CsEuCl3 (Pm-3m) by DFT (PBE) => average volume per atom 36.6 Å³/atom
C2CoY (Cc, monoclinic) by DFT (PBE) => average volume per atom 12.1 Å³/atom
F5PdRb2 (P4/mmm, tetragonal) by hybrid DFT (HSE06) => average volume per atom 20.2 Å³/atom
Ga2SrTe4 (I422, tetragonal) by DFT (r2SCAN) => average volume per atom 33.5 Å³/atom [experiment: Ga2SrTe4 (Cccm): volume 32.54 Å³/atom (diffraction)]